Calculated properties

Task: estimate the DFT-HSE06 result for K₃(TeO₃)I in #143.
Answer: theoretical direct gap Eg^dir 5.19 eV and theoretical electronic band gap Eg with SOC included 4.88 eV

Q: What does r²SCAN+U+rVV10 give for Fe₃(HPO₄)(H₂PO₄)(OH)₆·6H₂O in #1?
A: The theoretical direct gap Eg^dir is 2.53 eV.

Q: What does DFT-HSE06 give for Mg₂GaSbN₄ in #31?
A: The theoretical direct gap Eg^dir is 2.64 eV and the theoretical electronic band gap Eg with SOC included is 2.64 eV.

Task: estimate the DFT-r2SCAN result for ZnSi₂O₅ in #67.
Answer: theoretical direct gap Eg^dir 4.98 eV

Q: What does DFT-HSE06 give for PbTcO₃ (lead technetium oxide) in #74?
A: The theoretical direct gap Eg^dir is 2.61 eV, the crystallographic density Dx is 9.37 g/cc and the energy above the convex hull of competing phases is 23 meV per atom.

Task: estimate the DFT-HSE06 result for magnesium germanium nitride (MgGeN₂) in #166.
Answer: theoretical direct gap Eg^dir 4.25 eV
In experiments on MgGeN2 (Pna21), the band gap is 4.28 eV (film, optical transmittance).

Q: What does DFT-HSE06 give for Sr3Fe3N5 in P-1?
A: The theoretical direct gap Eg^dir is 2.11 eV.

Q: What does DFT-HSE06 give for Be₃SiB₂ in #137?
A: The theoretical direct gap Eg^dir is 0.35 eV.

Q: What does DFT-HSE06 give for cerium vanadate (CeVO₄) in #12?
A: The theoretical direct gap Eg^dir is 2.27 eV, the crystallographic density Dx is 4.61 g/cc and the energy above the convex hull of competing phases is 174 meV per atom.
Experiment gives CeVO4 (I41/amd) a band gap of 1.8 eV (powder, diffuse reflectance). Experiment gives CeVO4 (wakefieldite, zircon type, I41/amd) a density of 4.8 g/cm³ (calculated from X-ray cell, natural mineral with small Pb content).

Q: What does r²SCAN+U give for MnSc₂AlO₆ (manganese scandium aluminum oxide) in #187?
A: The theoretical direct gap Eg^dir is 1.47 eV.

Task: estimate the DFT-HSE06 result for sodium ferrite (NaFeO₂) in #43.
Answer: theoretical direct gap Eg^dir 4.45 eV, crystallographic density Dx 3.15 g/cc and energy above the convex hull of competing phases 85 meV per atom
Experimentally, NaFeO2 (phase not stated) has a density of 4.05 g/cm³.

Task: estimate the DFT-HSE06 result for MgSnP2 in Pna21.
Answer: theoretical direct gap Eg^dir 2.19 eV and theoretical electronic band gap Eg with SOC included 2.18 eV

Q: What does r²SCAN+U give for MnFeF₅ (manganese iron fluoride) in #51?
A: The theoretical direct gap Eg^dir is 1.07 eV.

Task: estimate the r²SCAN+U result for CaFe8In4V2O24 in C2.
Answer: theoretical direct gap Eg^dir 2.04 eV

Q: What does DFT-HSE06 give for K₆Ag₆BrF₂₃ in #42?
A: The theoretical direct gap Eg^dir is 2.17 eV and the theoretical electronic band gap Eg with SOC included is 2.15 eV.

Q: What does DFT-HSE06 give for CaPrCdSbO₆ in #7 (remark: 4f levels left out)?
A: The theoretical direct gap Eg^dir is 4.03 eV and the theoretical electronic band gap Eg with SOC included is 4.02 eV.